CoCl2 (space group P-3m1), on the lattice of CoBr2 / rev-vdW-DF2 / bulk modulus 7 GPa [experiment: unstrained CoCl2 (R-3m): bulk modulus 22.9 GPa]
WSi3O8 (space group Pmm2, orthorhombic) / MACE-MPA-0 (machine-learned potential) / bulk modulus 253 GPa
InGaO3 (space group P6_3/mmc, hexagonal) / DFT (PBEsol) / bulk modulus 186 GPa
fcc Cu / DFT (PBE) / bulk modulus 146 GPa [experiment: bulk modulus 140 GPa (fcc)]
KN3 (space group P4/mmm) / PET-OMAD-S (machine-learned potential) / bulk modulus 23 GPa [experiment: KN3 (I4/mcm): bulk modulus 18.6 GPa]
VAl3N (space group Pm-3m, cubic) / SevenNet-l3i5 (machine-learned potential) / bulk modulus 94 GPa
Y3Sc2Al3N8 (space group Cm, monoclinic) / PET-OMAD-S (machine-learned potential) / bulk modulus 184 GPa
Ti4PdPt3Sn4 (space group P-43m, cubic) / PET-MAD-S 1.6 (machine-learned potential) / bulk modulus 132 GPa
PtCdSeTe (space group P4/mmm, tetragonal) / PET-OMAD-S (machine-learned potential) / bulk modulus 97 GPa
Cd3ZnSe4 (space group Pm) / DFT-LDA / bulk modulus 59 GPa
rock-salt ScSb / r2SCAN meta-GGA / bulk modulus 71 GPa [experiment: bulk modulus 58 GPa (powder, synchrotron X-ray diffraction under pressure)]
Li3Cu5 (space group P3m1, trigonal) / PET-OMat-S (machine-learned potential) / bulk modulus 71 GPa
Zn2BTaAs4 (space group I-4) / PET-MAD-S 1.6 (machine-learned potential) / bulk modulus 78 GPa
LiMgPdSn (space group F-43m) / DFT (PBEsol) / bulk modulus 84 GPa
Sc2TiS4Cl2 (space group I4/mmm, tetragonal) / PET-OMat-S (machine-learned potential) / bulk modulus 43 GPa
ordered VNiSn0.25Si0.75 (space group P-43m, cubic) / PET-OMat-S (machine-learned potential) / bulk modulus 153 GPa